Calculated properties

| Formula | Space group | Case | Functional | Average volume per atom [Å³ per atom] | experimental value |
|---|---|---|---|---|---|
| Zn3FeO4 | P4/mmm | - | r2SCAN+U | 10 | - |
| orthorhombic TlPd₂TiO₅ (thallium palladium titanium oxide) | Pmma, no. 51 | - | r²SCAN | 13 | - |
| monoclinic Y₂CuHfO₆ (yttrium copper hafnium oxide) | P2₁/c, no. 14 | - | r²SCAN | 12 | - |
| triclinic BiScO₂ (bismuth scandium oxide) | P-1, no. 2 | no spin | r2SCAN+rVV10 | 19 | - |
| tetragonal MgGaAlO₄ (magnesium gallium aluminum oxide) | P4₁22, no. 91 | - | r²SCAN | 10 | - |
| monoclinic CuMoO₄ (copper molybdenum oxide) | C2/c, no. 15 | - | r2SCAN+U | 14 | CuMoO4 (P-1): volume 12.68 Å³/atom (diffraction) |
| tetragonal Sc₂AlSi₂ (scandium aluminum silicide) | P4/mbm, no. 127 | - | r²SCAN | 17 | - |
| tetragonal ThBC | P4₁22, no. 91 | - | r²SCAN | 15 | - |
| monoclinic Lu₂NiO₅ (lutetium nickel oxide) | C2/m, no. 12 | - | r2SCAN+U | 11 | - |
| Nb3O5 | Cm | no spin | r²SCAN | 12 | - |
| monoclinic LaSc₃S₆ (lanthanum scandium sulfide) | P2₁/c, no. 14 | no spin | r2SCAN+rVV10 | 22 | - |
| rhombohedral Mn₃RuSi₄ (manganese ruthenium silicide) | R3, no. 146 | - | r²SCAN | 12 | - |
| HfPdGe | P63mc | - | r²SCAN | 17 | - |
| Cr3GeC | Cmcm | - | r²SCAN | 12 | - |
| monoclinic RhVS₃ (rhodium vanadium sulfide) | P2₁/c, no. 14 | - | r2SCAN+rVV10 | 16 | - |
| tetragonal Cd₂Zn₃O₅ (cadmium zinc oxide) | P4/mmm, no. 123 | - | r²SCAN | 12 | - |
| trigonal Co₅Al₂Te₃ (cobalt aluminum telluride) | P3m1, no. 156 | - | r2SCAN+rVV10 | 18 | - |
| ScNiPt2 | P4/mmm | - | r²SCAN | 15 | - |
| monoclinic CsBeVS₃ (cesium beryllium vanadium sulfide) | C2/m, no. 12 | - | r²SCAN | 22 | - |
| orthorhombic Cu₃AgPO₂ | Amm2, no. 38 | - | r2SCAN+rVV10 | 13 | - |
| monoclinic Ni₂SnO₅ (nickel tin oxide) | C2/c, no. 15 | - | r2SCAN+U+rVV10 | 10 | - |
| orthorhombic ScZr₅O₉Se₂F | Pmm2, no. 25 | - | r²SCAN | 13 | - |
| hexagonal Li₅SbSe | P6₃/mmc, no. 194 | - | r²SCAN | 19 | - |
| La5Th8PuAm | P3m1 | - | r²SCAN | 33 | - |
| hexagonal Pd₂Se₃ (palladium selenide) | P6₃/mmc, no. 194 | no spin | r2SCAN+rVV10 | 19 | - |
| monoclinic Sr₂ZnGeS₅ | P2₁/c, no. 14 | - | r²SCAN | 24 | - |
| trigonal ZrNb₃Mn₆Fe₂ intermetallic | P3m1, no. 156 | - | r²SCAN | 14 | - |
| hexagonal CuMgNiCoSe₄ | P-6m2, no. 187 | - | r2SCAN+rVV10 | 18 | - |
| Mg4Nb2O9 | P-3c1 | - | r²SCAN | 11 | volume 10.79 Å³/atom (diffraction) |
| Ra5Pb2Po2Te2 | R-3m | - | r²SCAN | 47 | - |
| SrGa2As2O7 | R32 | - | r²SCAN | 16 | - |
| HgZnAs4 | P41 | - | r2SCAN+rVV10 | 25 | - |